{"compound": "PbYO2", "space_group": "R-3m", "method": "DFT (r2SCAN)", "heat of formation [eV atom⁻¹]": -2.61}
{"compound": "rhombohedral Hf₃Sb₂N₂", "space_group": "R3̄m", "method": "a learned potential", "energy difference E(lowest other structure found) − E(crystal) with both relaxed by an ML potential instead of DFT [meV/atom]": -16}
{"compound": "orthorhombic BaCu₁₀MnSb₄S₁₃", "space_group": "Fmm2", "method": "DFT (r2SCAN)", "heat of formation [eV atom⁻¹]": -0.46}
{"compound": "rhombohedral CsLa₃Te₄ (cesium lanthanum telluride)", "space_group": "R3̄m", "method": "r²SCAN+rVV10", "heat of formation [eV atom⁻¹]": -1.79}
{"compound": "MnGeF8", "space_group": "C2/m", "method": "r²SCAN+rVV10", "max. atomic moment [Bohr magnetons]": 2.30, "saturation magnetisation μ_0M_s [T]": 0.00, "min(E_non-FM) − EFM [meV per magnetic atom]": -1.1}
{"compound": "monoclinic PdIn₂I₈ (palladium indium iodide)", "space_group": "C2/m", "system": "(021) surface", "method": "r²SCAN+rVV10", "specific surface energy [J/m^2]": 0.13}
{"compound": "orthorhombic CuBS₂", "space_group": "Cmc2₁", "method": "hybrid DFT (HSE06)", "theoretical E_gap [eV]": 1.02, "experiment": "CuBS2 (I-42d): optical gap 3.61 eV (at an unstated temperature, by diffuse reflectance, on a powder)"}
{"compound": "tetragonal CuAlSi₂As₄", "space_group": "I4̄", "system": "point defect Hᵢ", "method": "r²SCAN, against HSE06's band edges", "donor ionisation energy (EC − ED) [eV]": 0.75, "acceptor transition level relative to the valence band maximum [eV]": 0.66, "depth of the deepest CTL from the closest band edge [eV]": 0.66, "E_f(H_i⁺, EF = E_VBM) [eV]": 1.21}
{"compound": "Ti4C3Bi", "space_group": "C2/m", "method": "DFT (r2SCAN)", "volumetric mass density [g/cm3]": 6.55, "energy above the convex hull of competing phases [meV/atom]": 23, "crystal binding energy relative to isolated atoms [eV atom⁻¹]": 6.30, "DOS(EF) [per eV per atom]": 0.30}
{"compound": "orthorhombic WCoSi (tungsten cobalt silicide)", "space_group": "Pnma", "method": "DFT (r2SCAN)", "volumetric mass density [g/cm3]": 12.14, "energy above the convex hull of competing phases [meV/atom]": 86, "crystal binding energy relative to isolated atoms [eV atom⁻¹]": 6.08, "DOS(EF) [per eV per atom]": 0.47}
{"compound": "Hf8N", "space_group": "P2/m", "system": "(10-1) surface", "method": "DFT (r2SCAN)", "WF [eV]": 4.09}
{"compound": "monoclinic Ti₆N₇ (titanium nitride)", "space_group": "Cm", "method": "DFT (r2SCAN)", "bulk modulus [GPa]": 256}
{"compound": "FePtB", "space_group": "Cmcm", "system": "(010) surface", "method": "DFT (r2SCAN)", "r²SCAN adsorption energy of O [eV]": 1.20}
{"compound": "MnCo2As", "space_group": "Fm-3m", "system": "(331) surface", "method": "DFT (r2SCAN)", "specific surface energy [J/m^2]": 1.73}
{"compound": "hexagonal Hf₂TiAlB₄ (hafnium titanium aluminum boride)", "space_group": "P6₃/mmc", "method": "DFT (r2SCAN)", "volumetric mass density [g/cm3]": 8.35, "crystal binding energy relative to isolated atoms [eV atom⁻¹]": 6.61, "DOS(EF) [per eV per atom]": 0.271}
{"compound": "orthorhombic RbHoCdSe₃ (rubidium holmium cadmium selenide)", "space_group": "Cmcm", "method": "r²SCAN+rVV10", "remark": "4f moments left out", "magnetization M [μ_B/atom]": 0.00}
{"compound": "Ca7PbO8", "space_group": "Fm-3m", "method": "DFT (r2SCAN)", "heat of formation [eV atom⁻¹]": -2.93}
{"compound": "tetragonal MgNi₄As₂ (magnesium nickel arsenide)", "space_group": "P4₂/mnm", "system": "(101) surface, non-spin-polarized", "method": "DFT (r2SCAN)", "specific surface energy [J/m^2]": 1.27}
{"compound": "tetragonal NdGaCl₄ (neodymium gallium chloride)", "space_group": "I4₁/amd", "method": "r²SCAN+rVV10", "bulk modulus [GPa]": 38}
{"compound": "orthorhombic carborundum", "space_group": "Pnnm", "method": "G0W0@r²SCAN", "theoretical lowest direct G₀W₀ quasiparticle gap including SOC [eV]": 4.12, "theoretical G0W0+SOC direct–fundamental gap difference [eV]": 0.51}
{"compound": "NaInSi₂O₆ pyroxene", "method": "hybrid DFT (HSE06)", "heat of formation [eV atom⁻¹]": -2.49}
{"compound": "trigonal Zr₃Sn₂B₄ (zirconium tin boride)", "space_group": "P3̄m1", "method": "DFT (r2SCAN)", "magnetization M [μ_B/atom]": 0.00}
{"compound": "RbMn6Ge2", "space_group": "P4/mmm", "method": "DFT (r2SCAN)", "volumetric mass density [g/cm3]": 4.94, "energy above the convex hull of competing phases [meV/atom]": 81, "crystal binding energy relative to isolated atoms [eV atom⁻¹]": 3.16, "DOS(EF) [per eV per atom]": 0.38}
{"compound": "Ta4Ir2N", "space_group": "Fd-3m", "method": "DFT (r2SCAN)", "bulk modulus [GPa]": 295}
{"compound": "AgCu15InB15S32", "space_group": "P-4", "method": "B3LYP", "theoretical E_gap [eV]": 3.46}
{"compound": "monoclinic Ba₁₂V₄O₁₉ (barium vanadium oxide)", "space_group": "C2/m", "system": "neutral point defect Va(O), O-rich", "method": "DFT (r2SCAN)", "ΔEf [eV]": 5.55}
{"compound": "orthorhombic BiMg₂O₂(PO₄)", "space_group": "Cmcm", "method": "r²SCAN+rVV10", "volumetric mass density [g/cm3]": 5.27, "energy above the convex hull of competing phases [meV/atom]": -1, "crystal binding energy relative to isolated atoms [eV atom⁻¹]": 5.21}
{"compound": "monoclinic Li₃B₁₃N₁₃", "space_group": "Pm", "system": "(101) surface", "method": "r²SCAN+rVV10", "specific surface energy [J/m^2]": 0.35}
{"compound": "tetragonal Cr₃B₂ (chromium boride)", "space_group": "P4/mbm", "method": "DFT (r2SCAN)", "magnetization M [μ_B/atom]": 0.07}
{"compound": "tetragonal MgHfN₂ (magnesium hafnium nitride)", "space_group": "I4₁/amd", "method": "hybrid DFT (HSE06)", "magnetization M [μ_B/atom]": 0.00}
{"compound": "rhombohedral Sc₆Ni₁₅Si₇ (scandium nickel silicide)", "space_group": "R3̄m", "method": "DFT (r2SCAN)", "remark": "the magnetic order is undecided", "magnetization M [μ_B/atom]": 0.03}
{"compound": "cubic intermetallic In₃GaBi₄", "space_group": "P4̄3m", "system": "(100) surface", "method": "RPBE", "specific surface energy [J/m^2]": 0.17}